First-principles data

crystal	space group	case	expt.	functional	remark	theoretical electronic band gap [eV]
(110) ordered RbCl₀.₅Br₀.₅ surface	P4/mmm	8.7 Å thick	-	PBE0@PBE	-	5.70
SSeTa	-	two-dimensional (2D) nanosheet	-	r²SCAN	-	0.00
δ-GaSe	P63mc	sheet, 2 layers	GaSe (P63mc): band gap 2.3 eV (film, 3 layers, 77 K, scanning tunnelling spectroscopy)	HSE06@PBE	-	2.35
BiGe₂Sb₃Se₈	Cm	-	-	HSE	doubtful: the step to a band edge, which was taken from another method's bands, may not hold here	0.49